DFT results

trigonal Cs3NaMoWO8 [P3m1, no. 156] | r²SCAN | average volume per atom: 20.6 Å³ per atom
rhombohedral Ga3AlAs3Sb [R3m, no. 160] | GGA-PBEsol | average volume per atom: 24.2 Å³ per atom
trigonal Si3C [P-3m1, no. 164] | GFN1-xTB (tight binding) | average volume per atom: 16.3 Å³ per atom
trigonal Ti3TaIn2 [P-3m1, no. 164] | GGA-PBEsol | average volume per atom: 17.8 Å³ per atom
Hg2SnSiBi4 [I-4] | HSE | average volume per atom: 36.0 Å³ per atom
BaSc2O2 [I4/mmm] | HSE | average volume per atom: 24.5 Å³ per atom
orthorhombic Cr2FeCo3Ga2C2 [Fmmm, no. 69] | SevenNet-0 (machine-learned potential) | average volume per atom: 10.9 Å³ per atom
Hf2NbAlC4 [Pmmm] | r²SCAN+SOC | average volume per atom: 11.6 Å³ per atom
tetragonal CdHgSe2 [I-42d, no. 122] | vdW-DF3-opt2 | average volume per atom: 29.5 Å³ per atom
rhombohedral In2Ga2AlN5 [R3m, no. 160] | PET-OMat-S (machine-learned potential) | average volume per atom: 13.2 Å³ per atom
monoclinic Ba2CaSnTe4 [P2/m, no. 10] | r²SCAN | average volume per atom: 38.2 Å³ per atom
cubic Sr2Si | DFT-LDA | average volume per atom: 34.6 Å³ per atom; vs experiment: Sr2Si (Pnma): volume = 33.35 Å³/atom (diffraction)